DFT results

GGA-PBEsol gives Ba3SrNi2Sb2O12 (P-4m2) a reflectivity R(λ = 589 nm) of 30.88 %, a real refractive index (589 nm) of 1.292, an extinction coefficient at 589 nm of 1.491, a real refractive index (193 nm) of 2.312 and an extinction coefficient at 193 nm of 0.368. r2SCAN+rVV10 gives RuGe4 (P3121) (remark: doubtful: it includes the strain energy of another functional's geometry) a formation enthalpy of -0.03 eV per atom. HSE gives MnGe (P6/mmm) (magnetic ordering: ferromagnetic) a DOS within ~0.4 eV of EF of 0.381 states/eV per atom, a spin polarization ratio near the Fermi energy of -13.18 % and a highest spin moment of any atom of 4.126 μ_B. Experiment gives MnGe (B20 cubic, P213) an ordered moment of 1.83 μB (for Mn, 10 K, neutron powder diffraction). r²SCAN gives Mo2Al2C (P63/mmc) a volume per atom of 14.5 Å³/atom. rev-vdW-DF2 gives CuCd2Sn3O6 (P4mm) a volume per atom of 16.6 Å³/atom. r²SCAN gives WSnO4 (Pnna) (+1.2% shear strain between [010] and [001]) (remark: doubtful: the differences between the cells may be largely numerical noise or rounding) a calculated Eg of 1.30 eV. When unstrained WSnO4 (α, orthorhombic, Pnna) is measured, the band gap is 1.7 eV. PET-OMAD-S+D3(BJ) (machine-learned potential) gives RbKHfCl6 (I-4) (remark: without LO-TO splitting) a highest optical phonon frequency at Γ of 338 cm^-1. r2SCANh gives Sr2Si3O8 (C2/m) a calculated Eg of 5.31 eV. r²SCAN gives Sn5Pb3Si2 (Imm2) an a of 4.521 Å, a b of 4.562 Å, a length of lattice vector c of 32.70 Å, a ρ of 6.262 g/cc, a mean nearest-neighbour distance of 2.754 Å and a d_min(Si–first shell) of 2.676 Å. G0W0+BSE gives a 2D sheet of GeSc2Se4 a binding energy Eb of the lowest-energy direct exciton of 0.407 eV. SevenNet-l3i5+D3(BJ) (machine-learned potential) gives LaYO3 (R-3) (R-3 atomic arrangement with 50% mixed pairs) a volume per atom of 16.0 Å³/atom. r²SCAN gives V3Cr5 (P4/mmm) ((110) plane strained biaxially by +1%) a perpendicular strain ε⊥ along the (110) normal of -0.969 %. GGA-PBEsol predicts that WTa2Mo2C5 (R3m) has a volume per atom of 10.5 Å³/atom. WC predicts that TaRu (P4/mmm) (+1.5% uniaxial strain along [001], other dimensions held) has a calculated Eg of 0.00 eV. r²SCAN predicts that In5GaAs3Sb3 (Pmm2) ((100) plane strained biaxially by +0.75%) has an a of 4.402 Å, a b of 4.471 Å, a length of lattice vector c of 18.95 Å, a ρ of 5.495 g/cc, a mean nearest-neighbour distance of 2.692 Å and a d_min(As–first shell) of 2.567 Å. r²SCAN gives AgAl4 (R-3m) (-2.4% axial strain in the [1-100] direction) a DOS within ~0.2 eV of EF of 0.287 states/eV per atom, an E_strain of 3.180 meV/atom and an applied uniaxial stress (σ > 0 for tension) of -2.828 GPa.